First-principles data

[SevenNet-l3i5 (machine-learned potential)] alpha-Co: volume = 10.8 Å³ per atom [lab value: volume = 11.07 Å³/atom (diffraction)]
[r2SCAN] CdIn2S4 [I-4]: volume = 26.2 Å³ per atom [lab value: CdIn2S4 (Fd-3m): volume = 22.48 Å³/atom (diffraction)]
[SevenNet-l3i5 (machine-learned potential)] Pb2SSe [R-3m]: volume = 28.6 Å³ per atom
[PET-MAD-S 1.6 (machine-learned potential)] ordered Cd0.5Hg0.5S [R3m]: volume = 25.8 Å³ per atom
[PBEsol] Sc5AlN6 [P31m]: volume = 12.6 Å³ per atom
[r2SCAN] ordered Na0.75Li0.25F [Pm-3m]: volume = 11.3 Å³ per atom
[LDA] Rb2Sn4Cl5Br5 [Cm]: volume = 27.3 Å³ per atom
[SevenNet-0+D3(BJ) (machine-learned potential)] AlInGa2O6 [R3]: volume = 10.2 Å³ per atom